hybrid DFT (HSE06) gives Ta5Rh [P4/mmm] (-2% biaxial strain in the (001) plane) a calculated VBM–CBM gap of 0.0 eV.

In the lab, InP (F-43m) at ambient pressure shows a band gap of 1.35 eV (300 K). hybrid DFT (HSE06) gives InP [I4/m, No. 87] (at a pressure of 2 GPa) a calculated VBM–CBM gap of 0.0 eV.

In the lab, AgGaO2 (R-3m) shows a band gap of 2.5 eV (3-layer polytype, powder, diffuse reflectance). DFT (LDA) gives α-AgGaO2 a calculated VBM–CBM gap of 0.8 eV.

hybrid DFT (HSE06) gives Sn3Ge3S2Te4 [Cm, No. 8] a calculated VBM–CBM gap of 0.5 eV.